Crystal	Space group	System	Method	Remark	Cell volume per atom [Å³/atom]	observed
InCu7O4	#12	+1.5% biaxial strain parallel to (001)	DFT-r2SCAN	-	14	-
FeCoPdNi	Pmmm	-3% uniaxial strain along [010]	DFT-PBEsol	-	12	-
Rb4Si2GeCS2	Cm	+0.8% uniaxial strain along [100]	PBEsol+D3(BJ)	-	26	-
MoSiC2	#115	-	DFT-PBE	-	12	-
MoMn2BiO8	#12	-	PBE+U	-	13	-
Zn2SSe	#156	+1.5% [11-20] uniaxial strain	DFT-PBEsol	-	21	-
zirconium titanate (ZrTiO4)	#115	-	DFT-r2SCAN	-	11	-
HgZnTe2	P-4m2	-3% uniaxial strain along [001]	Stillinger-Weber (force field)	-	31	-
CrFeZnTl	#99	-	PBE+rVV10L	not the ground state	16	-
GaAlB2N4	P3m1	-0.75% biaxial strain in the (0001) plane	MACE-MPA-0 (machine-learned potential)	-	8	-
CaSc2NbO6	#155	-	SevenNet-l3i5 (machine-learned potential)	-	13	-
HfTiSi4	#12	-	DFT-PBE	-	15	-
WHfSTe3	#164	-	rev-vdW-DF2	-	26	-
YSc3InN5	#8	+2.4% [010] uniaxial strain	PET-OMat-S+D3(BJ) (machine-learned potential)	-	12	-
LaSbRu2O6	R32	-	CHGNet 0.3.0 (machine-learned potential)	-	12	-
columbite titanium(IV) oxide	-	-0.5% [001] uniaxial strain	rigid-ion Morse (force field)	-	10	unstrained TiO2 (P42/mnm): volume = 10.40 Å³/atom (diffraction)
TiIn3N4	#221	-	DFT-PBE	-	12	-
Ta4SSe7	P3m1	-	DFT (LDA)	-	20	-
CuAu-I ordered InGaAs2	P-4m2	+1.5% uniaxial strain along [110]	DFT-PBE	-	27	-
Ag3Ni	#221	-	SevenNet-0 (machine-learned potential)	-	16	-
BaYMn2O5	#123	+2.4% [001] uniaxial strain	DFT-PBEsol	not the ground state	13	unstrained BaYMn2O5 (P4/nmm): volume = 13.08 Å³/atom (diffraction)
Na3ScCl6	P21/c	-	DFT-PBE	-	25	-
Pb3SSe2	#71	-	DFT-PBE	-	29	-
In3Al3N4P2	#156	-	DFT-r2SCAN	-	16	-